| Crystal | Space group | Theory | Remark | Result | experiment |
|---|---|---|---|---|---|
| 4H-strontium manganite | - | HSE06 hybrid DFT | - | computed least direct gap 3.54 eV | SrMnO3 (4H hexagonal perovskite, P63/mmc): band gap 2.5 eV (film, UV-Vis transmission) |
| trigonal LiAsTeO$_{6}$ | P$\bar{3}$1c, #163 | r2SCAN meta-GGA | - | computed least direct gap 3.68 eV | - |
| tetragonal La$_{2}$Nb$_{2}$O$_{7}$Br$_{2}$ | P4$_{2}$/m, #84 | HSE06 hybrid DFT | - | computed least direct gap 2.99 eV | - |
| trigonal MgHg$_{2}$Te$_{3}$ | P3m1, #156 | HSE06 hybrid DFT | - | computed least direct gap 0.63 eV; computed band gap with spin-orbit coupling 0.34 eV | - |
| B1 yttrium nitride | - | HSE06 hybrid DFT | - | computed least direct gap 1.56 eV; computed band gap with spin-orbit coupling 1.07 eV | smallest direct gap 1.45 eV (powder, optical absorption edge), band gap 1.5 eV |
| rhombohedral K$_{3}$TlNbO$_{3}$F$_{3}$ | R3c, #161 | r2SCAN+rVV10 | - | computed least direct gap 4.20 eV | - |
| orthorhombic BaLu$_{2}$O$_{4}$ | Cmcm, #63 | HSE06 hybrid DFT | - | computed least direct gap 4.43 eV; computed band gap with spin-orbit coupling 4.37 eV | - |
| tetragonal HgBe$_{3}$Te$_{4}$ | I$\bar{4}$2m, #121 | HSE06 hybrid DFT | - | computed least direct gap 2.33 eV | - |
| rhombohedral germanium selenide | - | HSE06 hybrid DFT | - | computed least direct gap 0.52 eV; computed band gap with spin-orbit coupling 0.49 eV | GeSe (orthorhombic layered, Pnma): smallest direct gap 1.21 eV (300 K, photoreflectance); GeSe (orthorhombic, Pnma): band gap 1.16 eV |
| monoclinic Sr$_{3}$GaN$_{3}$ | P2$_{1}$/c, #14 | HSE06 hybrid DFT | - | computed least direct gap 2.85 eV; computed band gap with spin-orbit coupling 2.75 eV | - |
| orthorhombic CsMgScSe$_{2}$S | Cmc2$_{1}$, #36 | r2SCAN+rVV10 | - | computed least direct gap 2.44 eV | - |
| orthorhombic Li$_{2}$VF$_{6}$ | Pnma, #62 | HSE06 hybrid DFT | - | computed least direct gap 3.44 eV | - |
| monoclinic RbTm$_{5}$S$_{8}$ | C2/m, #12 | r2SCAN+rVV10 | 4f levels left out | computed least direct gap 2.59 eV | - |
| AgAlCl4 | Cmmm | HSE06 hybrid DFT | - | computed least direct gap 3.66 eV | - |
| tetragonal germanium telluride | I4/mmm, #139 | DFT (PBEsol) | - | computed least direct gap 0.38 eV | - |
| BaF6Nb | C2/m, #12 | HSE06 hybrid DFT | - | computed least direct gap 2.30 eV | - |